formula; space group; system; experiment; functional; remark; result
Hf2ZrCN2; P-3m1; (10-10) surface, 11.3 Å film; -; PBE; -; work function 3.75 eV
ordered TiSi0.5Ge0.5 (010) surface; P-6m2; 7.0 Å thin film; -; PBEsol; -; "mean distance to the nearest neighbour 2.440 Å; distance between the film's outermost nuclei 5.252 Å; shortest distance between two atoms 2.387 Å"
TaSnS2Se2; P3m1; Cl_Se (next to 3 Ta), doped with 5.56% chlorine; -; PBE+D3(BJ); -; "lattice constant a 3.586 Å; lattice constant c 11.91 Å; mean distance from the doped site to its 3 nearest neighbours 2.763 Å; change in volume per atom 0.966 %"
Pd3PtGe2Si2; Pm; -; -; PBE; -; energy of formation -0.49 eV per atom
HfZrCN; P3m1; H_i^0, 36-atom simulation cell; -; PBEsol; -; largest shift of a host atom 0.047 Å
ordered InSe0.5S0.5; R3m; -; -; PET-MAD-S 1.6+D3(BJ) (machine-learned potential); -; volume 27.7 Å³ per atom
Ge3Sn; P3m1; Al substituting for Ge (next to 1 Ge and 3 Sn), 1 in 27; -; PBEsol; -; "lattice constant a 4.145 Å; lattice constant c 6.909 Å; mean distance from the doped site to its 4 nearest neighbours 2.564 Å; change in volume per atom 0.103 %"
rutile magnesium fluoride; P4_2/mnm; biaxially strained by -2.4% in the (001) plane; unstrained MgF2 (P42/mnm): band gap 12.0 eV; PW91; -; "computed widest gap near the Fermi level 7.309 eV; computed gap between filled and empty levels 7.309 eV"
ordered GaSb0.25As0.75; P3m1; -; -; PBEsol; -; "lattice constant a 4.092 Å; lattice constant c 13.46 Å"
indium arsenide; -; slab cut parallel to the (10-10) plane, thickness of about 8 Å, with substitution of the outermost As by Sb; -; PW91; -; ionization potential 4.29 eV
Hf2Zr2AuCu (100) surface; C2/m; 16.9 Å thin film; -; PBEsol; -; work function 3.94 eV
strontium sulfide; -; slab cut parallel to the (110) plane, thickness of about 8 Å, with substitution of the outermost Sr by Ca; -; PBEsol; -; "mean distance to the nearest neighbour 2.774 Å; height between the outermost atoms 6.139 Å; distance from a replaced site to the nearest atom of the rest of the film 2.710 Å"
strontium zinc tungstate (010) surface; P2_1/c; 8.5 Å thin film; -; PBEsol; -; computed smallest direct gap 2.158 eV
Ga2AlPAs2; P3m1; -; -; PBE; -; hole mass (harmonic mean over directions) 0.175 m_e
BiSb3Te6; Pm; two-dimensional crystal, 2-layer slab; bulk BiSb3Te6 (alloy, R-3m): band gap 0.17 eV (FTIR absorption edge); LDA; -; computed smallest direct gap 0.459 eV
ordered W0.5Mo0.5SeTe; P3m1; W_Te^0 (next to 3 Mo), 24-atom host supercell, chemical potentials taken from the elemental phases; -; LDA; doubtful: it includes the strain energy of another functional's geometry; defect formation energy 5.18 eV